DFT results

HfGe₃O₈ (Immm); PBE (remark: without LO-TO splitting); highest zone-center phonon 821 cm⁻¹
IrSrBaO₄ (I4mm); SevenNet-0 (machine-learned potential) (remark: without LO-TO splitting); highest zone-center phonon 509 cm⁻¹
MgZrF6 (Fm-3m); PBE (remark: without LO-TO splitting); highest zone-center phonon 634 cm⁻¹
zinc-blende ZnO, strained +3.6% in shear between [001] and [110]; Tersoff (force field) (remark: without LO-TO splitting); highest zone-center phonon 664 cm⁻¹; vs expt.: ZnO (P63mc): highest zone-centre phonon 552 cm⁻¹ (the silent B1 mode, at 10 K, by inelastic neutron scattering, on a single crystal)
ordered RuGe₀.₅Si₀.₅ (P2₁), +0.5% isotropic strain within the (001) plane; PET-OMat-S (machine-learned potential) (remark: without LO-TO splitting); highest zone-center phonon 408 cm⁻¹
TiAl₂SrO₆ (I4̄2m); r²SCAN (remark: without LO-TO splitting); highest zone-center phonon 808 cm⁻¹
Na2Nb4O11 (C2/m); SevenNet-0+D3(BJ) (machine-learned potential) (remark: without LO-TO splitting); highest zone-center phonon 946 cm⁻¹
ordered TiSi₀.₅Ge₀.₅ (Pmmm); PET-MAD-S 1.6 (machine-learned potential) (remark: without LO-TO splitting); highest zone-center phonon 376 cm⁻¹
Al4PAs3 (Cm), on the lattice of Ga4PAs3; SevenNet-l3i5 (machine-learned potential) (remark: without LO-TO splitting); highest zone-center phonon 386 cm⁻¹
NaAg4Br5 (C2/m); MACE-MPA-0 (machine-learned potential) (remark: without LO-TO splitting); highest zone-center phonon 143 cm⁻¹
HfZn₂SiO₆ (R3); PBEsol (remark: without LO-TO splitting); highest zone-center phonon 795 cm⁻¹
PbAgLiN₂ (P4̄m2); PET-OMat-S (machine-learned potential) (remark: without LO-TO splitting); highest zone-center phonon 452 cm⁻¹